Within LDA, InSc₃N₄ (P2₁/m) is found to have a calculated energy band gap of 0.8 eV. Ga₂CoMn (I4/mmm) (-1.5% strain applied along the [001] axis) was studied in PBE, where its DOS near E_F (about ±0.4 eV) equals 0.686 states/eV per atom and its maximum local spin moment equals 2.623 μB. An isolated sheet of Sc₂Sb₂S₃Te₂Se was studied in PBEsol (remark: doubtful), where its ionization energy equals 4.8 eV. FeNa₄F₇ (F4̄3m) was studied in PBE+U, where its net magnetic moment μ equals 0.4 Bohr magnetons per atom. A sheet of Bi2Te2S was studied in r²SCAN, where its E_vac − E_CBM equals 4.5 eV. Within PET-OMat-S (machine-learned potential), NiFe (P4/nmm) (+2% biaxial strain in the (110) plane) is found to have a total energy per atom referenced to zero strain of 2.693 meV per atom and a direction-averaged in-plane stress σ_ip (positive for tension) of 1.866 GPa. PbRb₂O₃ (Cmcm) was studied in PBEsol, where its formation energy per atom equals -1.2 eV/atom. Within PBE, SnSiS₄ (P3m1) (remark: doubtful: it includes the strain energy of another functional's geometry) is found to have a formation energy per atom of -0.3 eV/atom. HfLi₈O₆ (R3̄) ((0001) biaxial strain, ε_∥ = +1.6%, ε_⊥ = 0) was studied in MACE-MPA-0 (machine-learned potential), where its total energy per atom referenced to zero strain equals 3.459 meV per atom and its direction-averaged in-plane stress σ_ip (positive for tension) equals 3.676 GPa. Within GW (G0W0 from PBE), ZnO (F4̄3m) is found to have a calculated energy band gap of 1.7 eV. In experiments on it, the band gap is 3.27 eV (zinc blende). Within PET-MAD-S 1.6+D3(BJ) (machine-learned potential), W₂SSe₃ (P6̄m2) is found to have an average volume per atom of 20 Å3/atom. Sn₃Fe₅K₂ (I4/mmm) was studied in PBE, where its average volume per atom equals 22 Å3/atom. AlScN₂ (R3̄m) (+2.4% isotropic strain within the (101̄0) plane) was studied in PBE, where its calculated direct band gap equals 1.413 eV. Within PBEsol, Ti2Co2GeSi (P-6) is found to have a formation energy per atom of -0.8 eV/atom. Within r2SCAN+D3(BJ), AlB7N8 (P-6m2) (at 2 GPa) is found to have a ΔV/V of -5.021 %. ZnMgO₂ (P3m1) (+3% strain applied along the [112̄0] axis) was studied in r²SCAN, where its static relative permittivity equals 7. Within PET-OMat-S+D3(BJ) (machine-learned potential), Cd₂PI (R3m) (+1.5% isotropic strain within the (0001) plane) is found to have an average volume per atom of 32 Å3/atom. Within SevenNet-0 (machine-learned potential), ZnHg₂STe₂ (Imm2) is found to have a lowest q = 0 optical phonon frequency ν_opt (minus sign if imaginary) of 11.20 cm-1. SnBaO₂S (P4/mmm) (at p = 4 GPa) was studied in PBEsol, where its a-axis length equals 4.194 angstrom, its cell parameter along the c axis equals 4.884 angstrom, its crystallographic density D_x equals 6.188 g/cm3, its mean nearest-neighbour distance equals 2.340 angstrom, its min. Ba–1NN distance equals 2.965 angstrom and its longest Ba–neighbour distance in the first coordination sphere equals 3.219 angstrom. rocksalt ZrN was studied in WC, where its average volume per atom equals 12 Å3/atom. In the lab, it shows a volume of 11.99 Å³/atom (diffraction). Within LDA, A15 PbV₃ (-1.6% strain applied along the [111] axis) is found to have a calculated energy band gap of 0.0 eV. In the lab, unstrained PbV3 (A15, Pm-3n) shows a band gap of 0 eV (a metal, no gap). ZrSnPb₂O₆ (P4/mmm) was studied in r²SCAN (remark: doubtful), where its directionally averaged hole effective mass (harmonic mean) equals 1.638 m_0. Ta₂Si₄C₅ (R3̄m) was studied in rVV10, where its a-axis length equals 3.100 angstrom, its cell parameter along the c axis equals 45.82 angstrom, its crystallographic density D_x equals 6.980 g/cm3, its mean nearest-neighbour distance equals 1.970 angstrom, its min. Si–1NN distance equals 1.867 angstrom and its longest Si–neighbour distance in the first coordination sphere equals 1.942 angstrom. CdCl2-type CoCl₂ (R3̄m) (-2.25% isotropic strain within the (0001) plane) was studied in rev-vdW-DF2, where its net magnetic moment μ equals 1.0 Bohr magnetons per atom.